In experiments on unstrained Ni3Sn (P63/mmc), the volume is 12.89 Å³/atom (diffraction).
Q: What does HSE06 give for D019 Ni$_{3}$Sn ((0001)-plane biaxial strain: +0.8%)?
A: The volume per atom is 12.6 Å^3/atom.

Task: estimate the PBEsol+SOC result for rhombohedral Rb$_{2}$Na$_{2}$HgAs$_{2}$ (space group R$\bar{3}$m).
Answer: Debye temperature from elastic wave velocities 100.3 K

Q: What does rVV10 give for CaMnBr6 (space group C2)?
A: The volume per atom is 30.1 Å^3/atom.

Q: What does HSE06 give for rhombohedral MoW$_{2}$B$_{6}$ (space group R$\bar{3}$m)?
A: The bulk modulus B is 332 GPa.